At the HSE06 hybrid DFT level, tetragonal CuLuOS [P4/nmm, No. 129] (pressure: 5 GPa) shows a calculated minimum vertical band gap of 2.760 eV.
At the HISS level, rhombohedral SiSn [R3m, No. 160] shows a calculated minimum vertical band gap of 1.275 eV.
At the r2SCAN+D3(BJ)-ATM level, monoclinic RbSiH2 [C2, No. 5] shows a calculated minimum vertical band gap of 2.630 eV.
According to vdW-DF3-opt1, monoclinic BiO2 [C2/c, No. 15] has a calculated minimum vertical band gap of 1.194 eV. Experimentally, it has a band gap of 2.0 eV (powder).
According to DFT (PBEsol), monoclinic Au2SiS3 [Cc, No. 9] has a calculated minimum vertical band gap of 1.804 eV.
According to HSEsol, rhombohedral AgKF2 [R-3m, No. 166] has a calculated minimum vertical band gap of 5.197 eV.
According to r2SCAN+D3(BJ), tetragonal Zn4BeS5 [I-4m2, No. 119] (biaxially strained by +2.4% in the (001) plane) has a calculated minimum vertical band gap of 3.053 eV.
According to HLE17, tetragonal GaAgMg2Se4 [I-42m, No. 121] has a calculated minimum vertical band gap of 2.318 eV.